Computed values

r2SCAN gives WC-type NbN in P-6m2, #187 (shear strain of +3.6% between the [1-100] and [11-20] directions) a lowest q = 0 optical phonon frequency ν<sub>opt</sub> (minus sign if imaginary) of 515.3 cm-1.

SevenNet-l3i5 (machine-learned potential) predicts that Si<sub>5</sub>C<sub>3</sub>Ge<sub>2</sub> in P3m1, #156 (remark: without LO-TO splitting) has a top zone-centre optical mode of 819 cm-1.

r2SCAN+D3(BJ) predicts that wurtzite MgTe in P6<sub>3</sub>mc, #186 ((0001)-plane biaxial strain: -2.4%) has a V/N of 32 Å³/atom. Experimentally, unstrained MgTe (P63mc) has a volume of 33.00 Å³/atom (diffraction).

PBEsol predicts that cubic perovskite LaCoO<sub>3</sub> (under 3 GPa pressure) has a cell parameter a of 3.763 Å, a D<sub>calc</sub> of 7.664 g cm⁻³ and an avg. NN distance r<sub>NN</sub> of 2.037 Å. In experiments on LaCoO3 (Pm-3m) at ambient pressure, a = 3.82 Å (diffraction). In experiments on LaCoO3 (R-3c) at ambient pressure, the density is 7280 kg/m³ (298 K, from lattice constants).